Calculated properties

Ag₃Ge₅P₆ in I-43m, temperature: 900, bands: hse06, carriers: holes, doping: 19 by phonons at Γ and the response to a field (r2SCAN+rVV10) -> static dielectric constant used in AMSET 18.1, effective PO phonon energy ħω_PO 16 meV
LiAlO2 in I-42d by r²SCAN -> cell volume per atom 10.1 A^3/atom [experiment: LiAlO2 (P41212): volume 10.43 Å³/atom (345 K, diffraction)]
HfTa₈Pt₈AuAl₉ (10-10) surface in P31m by r²SCAN -> surface formation energy 2.58 J/m²
SrSnTeO₆ in P312 by HSE06 -> computed direct band gap 4.82 eV, density ρ 5.44 g cm⁻³, decomposition energy ΔE_d (compound minus competing phases) -35 meV/atom
CuCdAl₃Sb₂Te₃ in P1, temperature: 300 by Boltzmann equation in PET-MAD, on a structure that the potential relaxed and DFT didn't -> relative coherence contribution to the lattice thermal conductivity at room temperature (BTE, machine-learned potential) 0.91 %, relative contribution of four-phonon processes to the scattering of heat-carrying modes at room temperature, from the Boltzmann transport equation with a machine-learned potential 11.2 %, thermal-conductivity-weighted median phonon mean free path at room temperature from the BTE with a machine-learning interatomic potential 203.5 nm, lattice thermal conductivity along the a axis at room temperature from the Boltzmann transport equation with a machine learning interatomic potential 6.51 W/(m K), lattice thermal conductivity κ_b at room temperature from BTE calculations with an ML potential 6.98 W/(m K), c-axis lattice thermal conductivity at room temperature from the Boltzmann transport equation with a machine-learned potential 6.69 W/(m K)
TiV₂W (210) surface in Fm-3m by r²SCAN -> surface formation energy 2.68 J/m²
V₂CTe in P6₃/mmc, start: r²SCAN by G0W0@r2SCAN -> excited-electron lifetime at 2 eV from one-shot GW 2.5 fs, inelastic mean free path of electrons at 2 eV from one-shot GW 0.7 nm, hot-hole lifetime at 2 eV (G0W0) 4.0 fs, hole λ_inel (2 eV, G₀W₀) 1.5 nm, inelastic mean free path of electrons at 5 eV from one-shot GW 0.5 nm
MnFeF5 in C2/c by r2SCAN+U -> shear modulus 31 GPa, Young's modulus E 84 GPa
TaBeB in I41md by r²SCAN -> cell volume per atom 9.9 A^3/atom
Mg₁₁NiO₁₂ in P4/mmm, temperature: 300, grain: 20 by Boltzmann equation in r2SCAN+U (remark: without scattering by spins) -> κ_l,avg (300 K, phonon BTE, r2SCAN+U) 31.57 W/(m K), lattice thermal conductivity along the least conductive direction at room temperature (BTE, r2SCAN+U) 29.71 W/(m K), κ_L,max/κ_L,min at room temperature from the r²SCAN+U phonon BTE 1.09, average lattice thermal conductivity at room temperature for a grain size of 20 nm (r2SCAN+U) 12.4 W/(m K)
α-beryllium oxide by PBEsol -> cell volume per atom 6.9 A^3/atom [experiment: volume 6.90 Å³/atom (diffraction)]
V₂Ru₄ZnSn (100) surface in P4/mmm by r²SCAN -> surface formation energy 2.32 J/m²
Cs₂HfGe₂O₆ (01-18) surface in R-3m by r2SCAN+rVV10 -> surface formation energy 0.94 J/m²
CuBe₂AlS₄ in I-4, temperature: 300 by HSE06 -> BTE-calculated κ_latt in the direction of easiest heat flow at room temperature (DFT-HSE06) 15.66 W/(m K), Tr(κ_L)/3 of the isotope-pure crystal at room temperature from the phonon Boltzmann equation with HSE06 15.54 W/(m K), relative contribution of four-phonon processes to the scattering of heat-carrying modes at room temperature, from the Boltzmann transport equation with HSE06 8.2 %, Λ at κ_cum/κ_L = 0.5 (HSE06 phonon BTE, 300 K) 343.3 nm, phonon thermal conductivity along a at room temperature from the BTE with HSE06 force constants 15.66 W/(m K), b-axis lattice thermal conductivity at room temperature (HSE06, phonon BTE) 15.66 W/(m K)
2H-CuAlO2 in P63/mmc by DD-RSH-CAM with spin-orbit coupling -> computed bandgap energy 4.34 eV
RaSiO₃ in P6₃/mmc, temperature: 300, mass of: Si, mass: 58.7 by Boltzmann equation in r2SCAN, with Si's mass set to 58.7 -> orientation-averaged phonon thermal conductivity at room temperature from the Boltzmann transport equation using r²SCAN and a modified mass for one element 14.20 W/(m K), largest principal value of the r2SCAN BTE lattice thermal conductivity tensor at room temperature with the mass of one element artificially altered 33.62 W/(m K), lowest directional κ_L at room temperature (r2SCAN, phonon BTE, mass of one element altered) 4.49 W/(m K), ratio of κ_ph along the most conductive direction to that along the least conductive at room temperature with one element assigned a different mass (Boltzmann transport, r²SCAN meta-GGA) 7.49, orientationally averaged lattice thermal conductivity κ_l at room temperature with monoisotopic elements and mass substitution on one species (Peierls–Boltzmann equation, r2SCAN) 14.71 W/(m K), r²SCAN BTE mode-averaged phonon linewidth normalized by frequency at room temperature with mass substitution on one element 2.15 %
La₄CON₂ in I4/mmm by a learned potential, harmonic, on a structure that the potential relaxed and DFT didn't -> lowest zone-center optical phonon frequency (MLIP, imaginary shown as negative) -19 1/cm, highest Γ-point phonon frequency without LO-TO splitting (machine-learning potential) 1401 1/cm, MLIP-predicted frequency of the softest cell-doubling mode (negative for an unstable mode) -32 1/cm, wavenumber of the largest imaginary mode from a machine-learned force field (written as negative, 0 if absent) -32 1/cm, upper limit of the phonon spectrum predicted by an ML potential 1404 1/cm
HfVO3 in Pnma by r2SCAN+U -> net spin moment 0.00 μ_B/atom
TlIn₂Se₄ in Fd-3m by r²SCAN -> shear modulus 10 GPa, Young's modulus E 28 GPa
PtAg in P-6m2 by r²SCAN -> net spin moment 0.00 μ_B/atom
CrNbVO₆ in P312 by r2SCANh -> net spin moment 0.00 μ_B/atom
CaCrP₂O₇ in Cc by r2SCAN+U -> shear modulus 46 GPa, Young's modulus E 119 GPa
LiHg₂InTe₄ in I-4 by r²SCAN -> net spin moment 0.00 μ_B/atom
BaCeAs2 in Fd-3m by r²SCAN -> shear modulus 32 GPa, Young's modulus E 80 GPa
HoGeF₇ in P2₁/c by r2SCAN0 (remark: 4f levels left out) -> computed bandgap energy 10.31 eV
Cs2Se2S in Pmc21 by r²SCAN -> phonon thermal conductivity κ_ph in the direction where it is highest, from the Boltzmann equation with r2SCAN at room temperature 0.41 W/(m K)
Ba₂La₂TiTa₂O₁₂ in R-3 by r²SCAN -> computed direct band gap 3.56 eV
CuMoO₂ (01-12) surface in R-3m by r2SCAN+U -> surface formation energy 1.08 J/m²
Ag₂HgSiSe₃S in Cm by HSE06 -> computed bandgap energy 1.22 eV
ZnAlAsSe in P3m1, temperature: 300 by r2SCAN+rVV10 -> phonon thermal conductivity κ_ph in the direction where it is highest, from the Boltzmann equation with r2SCAN at room temperature 18.72 W/(m K), direction-averaged phonon thermal conductivity of the isotopically pure crystal at room temperature from the Boltzmann transport equation with r2SCAN 16.35 W/(m K), four-phonon scattering fraction for heat-carrying modes at room temperature from the Boltzmann transport equation with r2SCAN 13.5 %, phonon MFP at 50% of cumulative κ_L at room temperature from the Boltzmann transport equation with r2SCAN 88.0 nm, κ_lat along the a axis at room temperature from the phonon Boltzmann equation in r2SCAN 18.72 W/(m K), lattice thermal conductivity along the b axis at room temperature (BTE, r2SCAN) 18.72 W/(m K)
Ga₂Al₂Sb₃As (101) surface in C2 by r²SCAN -> surface formation energy 0.62 J/m²
LiPtTe in F-43m, spin-orbit: if heavy by the Boltzmann equation for a metal (r2SCAN, scaled by Ziman's formula, with PBEsol's spin-orbit correction) -> phonon-limited resistivity at 77 K from the Ziman formula (r2SCAN, including any spin-orbit correction) 4.52 μΩ-cm